Simulation summary

WMo₂STe₃Se₂ (No. 8), (001) biaxial strain, ε = -3% / r²SCAN+rVV10 / a-axis length 17.01 angstrom / cell length b 3.293 angstrom / lattice parameter c 7.328 angstrom / mass per unit volume 7.835 g/cm3 / average distance from each atom to its closest neighbor 2.532 angstrom / shortest Mo–neighbor distance in the first coordination shell 2.385 angstrom
PdSnSe₃ (No. 12) / r²SCAN+rVV10 / Se–neighbour distance averaged over the 2 closest atoms 2.491 angstrom
lead diselenide (No. 140) / HSE06 hybrid DFT / average volume per atom 27 Å3/atom
Cd₂HgCu₂S₅ (No. 160) / r2SCAN meta-GGA / mass per unit volume 5.408 g/cm3 / average distance from each atom to its closest neighbor 2.376 angstrom / a-axis length 3.910 angstrom / lattice parameter c 49.59 angstrom / average nearest-neighbor distance at the 4-coordinate Cu site 2.318 angstrom
sodium trichlorostannate (No. 161) / PET-MAD-S 1.6 (machine-learned potential) / bulk modulus B 8 GPa
VGeP (No. 129) / DFT-LDA / density of electronic states g(E) within roughly 0.2 eV on either side of the Fermi level 0.320 states/eV per atom
Cu₃AuSb₈ (No. 12) / SevenNet-0 (machine-learned potential) (remark: doubtful: it relaxed to a cell whose proportions differ from the given one's by over 8%) / ΔHf 0.0 eV per atom
Ca₂CdZn₂Te₅ (No. 119) / HSE06 hybrid DFT / theoretical band gap 2.1 eV
MgFeF₆ (No. 148), (0001) biaxial strain, ε = +0.8% / DFT (PBEsol) / theoretical band gap 0.0 eV
chromium gallium carbide (No. 160) / r2SCAN meta-GGA / density of electronic states g(E) within roughly 0.2 eV on either side of the Fermi level 0.635 states/eV per atom / average electron speed at the Fermi level 3.027 10⁵ m/s
ordered Mg₀.₅Zn₀.₅O (No. 160), (0001) biaxial strain, ε = +1% / DFT (PBEsol) / theoretical band gap 1.6 eV; vs lab value: Mg0.5Zn0.5O (alloy, P63mc): band gap 4.5 eV (film)
Al3Zr (P4/mmm) / HSE06 hybrid DFT / density of electronic states g(E) within roughly 0.2 eV on either side of the Fermi level 0.559 states/eV per atom / average electron speed at the Fermi level 5.816 10⁵ m/s
Pd3MgCu2 (P-3m1) / DFT (PBEsol) / intrinsic resistivity at 300 K 3 μΩ-cm
Mo2Si (I4/mcm), on the lattice of Ta2Si / r²SCAN-L / density of electronic states g(E) within roughly 0.2 eV on either side of the Fermi level 0.885 states/eV per atom
TiPtCuZn (No. 119) / DFT (PBEsol) / bulk modulus B 177 GPa
Ba2SrPbSe4 (P2/m) / GW (G0W0@HSE06) / theoretical minimum vertical band gap 3.320 eV
TiV₂S₄Se₂ (No. 164) / vdW-DF2 / average volume per atom 21 Å3/atom
gamma-MoC (P-6m2), +2% biaxial strain in the (0001) plane, other dimensions held / DFT (PBEsol) / density of electronic states g(E) within roughly 0.2 eV on either side of the Fermi level 0.223 states/eV per atom / average electron speed at the Fermi level 5.557 10⁵ m/s / elastic strain energy 20.99 meV/atom / avg. in-plane stress (+ = tension) 15.83 GPa
LaAgOSe (No. 129), ε = +2% along [001], all other strain components zero / r²SCAN+D3(BJ)-ATM / lowest zone-center optical phonon frequency (negative if imaginary) 39.09 cm⁻¹ / average ε∞ 6.697 / directionally averaged long-wavelength refractive index 2.588
cubic potassium tantalum oxide / r²SCAN+D3(BJ) / theoretical band gap 2.6 eV; vs lab value: band gap 3.5 eV (n-type)
YWN₃ (No. 6) / TASK / CBM effective mass 0.38 mₑ
L10 PtPd (P4/mmm) / AM05 / density of electronic states g(E) within roughly 0.2 eV on either side of the Fermi level 1.809 states/eV per atom / average electron speed at the Fermi level 3.462 10⁵ m/s / energy relative to the CuPt-type phase 6.62 meV/atom
aluminium nitride (No. 225), uniaxially strained by -0.8% along [111] / HSE06+BSE / n at 589 nm including e–h interaction 2.353; vs lab value: unstrained AlN (phase not stated): refractive index 2.2 (single crystal, approximate, nearly constant over 400-600 nm)
AgMgVSO3 (P1) / r2SCAN meta-GGA / theoretical minimum vertical band gap 2.096 eV